The (100) surface of PtGeTe (Pca21) (12.5 Å film) was studied in LDA (remark: doubtful: it includes the strain energy of another functional's geometry), where its γ_surf equals 1.09 J m⁻².
ZrCu₂Sn (P6₃/mmc, No. 194) was studied in r²SCAN, where its D(E) averaged from about 0.4 eV below to about 0.4 eV above EF equals 0.260 states/eV per atom.
Ta-site In (In_{Ta}) in TaAs (I4₁md, No. 109) (sublattice concentration 1/18) was studied in HSE06, where its theoretical highest occupied to lowest unoccupied eigenvalue gap equals 0.000 eV.
Nb substituting for Cu in CuCNS (P63mc) (1 in 8) was studied in PBEsol, where its substitution energy equals 2.48 eV.
Within PBEsol, MgGa₆Al (P4/mmm, No. 123) is found to have a compression modulus of 60 GPa.
Within r²SCAN, the (110) face of Hf₂ZnIn (P4/mmm, No. 123) (6.4 Å thick film) is found to have a nearest-neighbor distance averaged over all atoms of 2.908 angstrom, a film thickness t from the outermost nuclear positions of 4.781 angstrom and a minimum distance between any two atoms of 2.835 angstrom.
A (10-11) film of Ti3In2 (about 8 Å thick ({411} on the underlying cubic axes), with Cd for the outermost In) was studied in PBEsol+DMFT, where its maximum long-time d-shell magnetic moment in the paramagnetic phase equals 0.768 Bohr magnetons, its largest instantaneous d-shell magnetic moment equals 1.849 Bohr magnetons and its mass enhancement factor equals 1.521.
Within TPSS, a neutral S-on-Hg antisite in BeCdHgS3 (P3m1) (24-atom cell) is found to have a net spin magnetic moment per cell of 2 Bohr magnetons and a maximum site-projected spin moment of 0.465 Bohr magnetons.
SrEuAu₂Zn₄Ge₂ (Amm2, No. 38) was studied in HSE06, where its V/N equals 20.7 Å^3/atom.
Sc₃Pt₂Ag₃ (P6̄2m, No. 189) was studied in PBEsol, where its formation energy from the elements equals -0.71 eV/atom.
Within PBEsol, MnNiFe₆Co₆ (Amm2, No. 38) is found to have a D(E) averaged from about 0.4 eV below to about 0.4 eV above EF of 1.037 states/eV per atom, a spin polarisation near the Fermi level of -44.67 %, a maximum site-projected spin moment of 2.942 Bohr magnetons and an excess enthalpy over a mechanical mixture of Fmm2 MnFe₃Co₃ and Fmm2 NiFe₃Co₃ of 1.784 meV per atom.
Within PBEsol, Lu-site Ta (Ta_{Lu}) in scheelite LuVO₄ (sublattice concentration 1/4) is found to have a theoretical max. energy gap near EF of 2.013 eV and a theoretical highest occupied to lowest unoccupied eigenvalue gap of 0.000 eV. As measured, undoped LuVO4 (I41/amd) has a band gap of 3.79 eV (normal-incidence reflectance maximum).
Within MACE-MPA-0 (machine-learned potential), Y₂Sc₄Sn₃O₂ (I4/mmm, No. 139) is found to have a V/N of 21.5 Å^3/atom.
Within PBEsol, a neutral Ta-site vacancy (V_{Ta}) (next to 6 Co and 6 Ru) in Ta₂NbRu₄Co₅ (Pm, No. 6) (24-atom simulation cell) is found to have a D(E) averaged from about 0.4 eV below to about 0.4 eV above EF of 1.316 states/eV per atom.
Within r²SCAN, Nb substituting for W in CrWN2 (Cm) (1 in 8) (remark: doubtful: it includes the strain energy of another functional's geometry) is found to have a substitution energy of -2.38 eV.
Within HSE06, Cu₈GaAl₂ (P1̄, No. 2) is found to have a theoretical E_gap of 0.00 eV.